CH7P7O4 in Pc, at 4.5 GPa by HSE06+D3(BJ) (remark: doubtful) → hole effective mass (harmonic mean over directions) 1.211 m_e
Hf3Nb3Pt2 in Pmm2 by r2SCAN → mass density 13.67 g cm⁻³, mean nearest-neighbor separation 2.695 Å, a-axis length 5.214 Å, lattice constant b 5.331 Å, lattice parameter c 5.264 Å, avg. NN distance at the Hf site (14 neighbors) 3.062 Å
C4H4Cl2HgN2 in C2/c by rVV10 → calculated lowest direct bandgap 2.245 eV
NbCo4Al3 in I4/mmm by r2SCAN → V/N 12.2 Å3/atom
Co4CN in Fdd2 by SG4 → calculated band gap 0.00 eV
LaTaP2 in R-3m by PBEsol → D(E) averaged from about 0.2 eV below to about 0.2 eV above EF 0.360 states/eV per atom, Fermi velocity averaged over the Fermi surface 4.522 10⁵ m/s, VRH shear modulus G 67.77 GPa, isotropic Young's modulus in the Voigt–Reuss–Hill (VRH) scheme 172.8 GPa, elastic modulus C11 208.6 GPa, elastic modulus C12 67.87 GPa
Ruddlesden-Popper Sr2TiO4 by SOGGA11 → hole effective mass (harmonic mean over directions) 1.808 m_e
full-Heusler ZrCo2Ga in Fm-3m by SOGGA → formation enthalpy -0.50 eV atom⁻¹
In6Ga2N in Fm-3m by PBEsol → formation enthalpy 0.23 eV atom⁻¹
Y4As3Bi in Cmmm, on the lattice of Y4Sb3Bi by MS-PBEl → calculated band gap 0.00 eV
Ta2Pt2SiGe in Pm by HISS → D(E) averaged from about 0.2 eV below to about 0.2 eV above EF 0.240 states/eV per atom
3R-NbS2 in R3m by r²SCAN+D3(BJ) → incompressibility 53 GPa; vs observed: bulk modulus = 57 GPa (3-layer polytype, powder X-ray diffraction in a diamond anvil cell to 14 GPa)
zircon-type BiVO4, +1.6% biaxial strain in the (100) plane, other dimensions held by MACE-MPA-0 (machine-learned potential) → total energy per atom referenced to zero strain 6.600 meV per atom, avg. in-plane stress (+ = tension) 4.217 GPa
Pb2TiO3F2 in P4/nmm by vdW-DF-C09 (remark: doubtful: it includes the strain energy of another functional's geometry) → formation enthalpy -2.58 eV atom⁻¹
Sc3Zr3VBi2 in P-62m by PBEsol → formation enthalpy -0.27 eV atom⁻¹
Cu2ZnGaTe4 in I-4, -1% uniaxial strain along [100] by SevenNet-l3i5 (machine-learned potential) → V/N 27.8 Å3/atom
K2NaNF6 in Fm-3m by CAM-B3LYP → calculated lowest direct bandgap 7.352 eV
SbNS2F6 in C2/m, at 1 GPa by LDA → calculated band gap 2.10 eV
Fe6GaSi in R-3m by PET-OMat-S (machine-learned potential) (remark: without LO-TO splitting) → top zone-centre optical mode 338 1/cm
Hf3Ta2Co2 in C2/m by r2SCAN → minimum first-shell distance around Hf 2.536 Å, longest Hf bond length in the first coordination shell 3.312 Å
Ga2TeSe4 in I4/m, +1% uniaxial strain along [001] by SCAN+rVV10 → hole effective mass (harmonic mean over directions) 0.985 m_e, total energy per atom referenced to zero strain 0.733 meV per atom, longitudinal stress in uniaxial tension (+) or compression (−) 0.834 GPa
LaCoBi2 in P4/nmm by WC → D(E) averaged from about 0.2 eV below to about 0.2 eV above EF 0.632 states/eV per atom, spin polarization P close to the Fermi level -3.76 %, max. atomic spin moment ms 1.040 μ_B
Ag4Ga4S6TeSe in P1 by MS0 → hole effective mass (harmonic mean over directions) 0.449 m_e
Cs2PdO2 in Immm by MACE-MPA-0 (machine-learned potential) → V/N 21.9 Å3/atom
Mg4Sn4TeSSe6 in Cm by HSE06 → calculated lowest direct bandgap 1.058 eV
Ge3AsO4F3 in P1 by HSE06 (remark: doubtful: it includes the strain energy of another functional's geometry) → formation enthalpy -1.59 eV atom⁻¹
UO3 in P2_12_12_1, +3.6% shear strain between [100] and [010] by SOGGA11-X → calculated lowest direct bandgap 6.237 eV; vs observed: unstrained UO3 (P21): band gap = 2.17 eV (experimental value quoted from Idriss)
USi3 in Pm-3m, +1.5% biaxial strain in the (001) plane by PET-OMat-S (machine-learned potential) → total energy per atom referenced to zero strain 4.765 meV per atom, avg. in-plane stress (+ = tension) 3.057 GPa
Pt3Fe2Co in Pm, on the lattice of Mn3Fe2Co by PBEsol → net spin moment 0.73 μ_B/atom
HfCrIr2 in P2/m by LDA (VWN) → D(E) averaged from about 0.2 eV below to about 0.2 eV above EF 0.800 states/eV per atom
USi2 in I41/amd by PET-OMat-S (machine-learned potential) → V/N 17.9 Å3/atom; vs observed: volume = 18.14 Å³/atom (diffraction)
Al6S2OSe6 in Imm2 by HLE16 → calculated lowest direct bandgap 3.425 eV